Calculated properties

Sr$_{2}$Sb$_{2}$O$_{2}$S$_{3}$ (C2/m, no. 12) was studied in PBEsol+D3 (remark: without LO-TO splitting), where its maximum zone-center phonon frequency (no LO-TO splitting) equals 612 cm⁻¹.
Within DFT-PBEsol, In3Al2P4Sb (R3m) is found to have a formation energy of -0.2 eV per atom.
MgCuP (P4/nmm, no. 129) was studied in DFT-PBEsol, where its G$_{Hill}$ equals 47.57 GPa, its isotropic Young's modulus in the Voigt–Reuss–Hill (VRH) scheme equals 123.3 GPa, its elastic tensor component C$_{11}$ equals 183.7 GPa, its elastic tensor component C$_{12}$ equals 31.95 GPa, its elastic tensor component C$_{13}$ equals 75.86 GPa and its elastic tensor component C$_{33}$ equals 173.8 GPa.
VB$_{2}$ (R-3m, no. 166) (-1.6% uniaxial strain along [0001]) was studied in SevenNet-0 (machine-learned potential), where its V/N equals 8 A^3/atom. Experiment gives unstrained VB2 (P6/mmm) a volume of 7.82 Å³/atom (diffraction).
Al4BP5 (R3m) was studied in PET-OMAD-S (machine-learned potential), where its G$_{Hill}$ equals 46.35 GPa, its isotropic Young's modulus in the Voigt–Reuss–Hill (VRH) scheme equals 118.7 GPa, its elastic tensor component C$_{11}$ equals 149.6 GPa, its elastic tensor component C$_{12}$ equals 58.70 GPa, its elastic tensor component C$_{13}$ equals 50.75 GPa and its elastic tensor component C$_{33}$ equals 195.6 GPa.
Within r2SCAN+D3(BJ), Al$_{2}$Cl$_{2}$I$_{3}$Br (P1, no. 1) is found to have a formation energy of -1.3 eV per atom.
Within r2SCAN+D4, LuSeH (P-6m2) is found to have an average electronic part of the relative permittivity of 8.248 and a polarization-averaged long-wavelength refractive index of 2.872.
Within MACE-MPA-0 (machine-learned potential), Ba$_{2}$SrGa$_{2}$ (P-3m1, no. 164) is found to have an elastic tensor component C$_{44}$ of 11.23 GPa, a Voigt-Reuss-Hill Poisson ratio ν$_{VRH}$ of 0.228, a longitudinal sound velocity v$_{l}$ (polycrystalline) of 2.568 km/s, a polycrystalline shear wave velocity of 1.525 km/s and a Debye temperature from elastic constants of 148.8 K.